First-principles data

With r²SCAN+rVV10, we obtain for Pd4AuAgSn4 [Pm] a volume of 19 Å³/atom.
Experiment gives unstrained TiAu (Pm-3m) a volume of 17.23 Å³/atom (diffraction). With AM05, we obtain for B11 TiAu (+3% biaxial strain in the (110) plane) a volume of 17 Å³/atom.
As measured, V3Pd (Pm-3n) has a volume of 13.96 Å³/atom (diffraction). With r2SCAN meta-GGA, we obtain for A15 V3Pd [Pm-3n] a volume of 14 Å³/atom.
With rev-vdW-DF2, we obtain for CuSnZn2O4 [Imm2] (at 4 GPa) a volume of 14 Å³/atom.
Measurements on Li5BiO5 (Cm) find a volume of 10.52 Å³/atom (diffraction). Calculations on Li5BiO5 [C2/m] with r2SCAN meta-GGA yield a volume of 10 Å³/atom.
Calculations on SnBr2 [Pnma] (+1.5% uniaxial strain along [001]) with DFT-LDA yield a volume of 29 Å³/atom.
Calculations on Ru2FeNiAl4 [P4mm] with GGA-PBEsol yield a volume of 12 Å³/atom.
With r2SCAN meta-GGA, we obtain for CdZn3Se3Te [Imm2] a volume of 26 Å³/atom.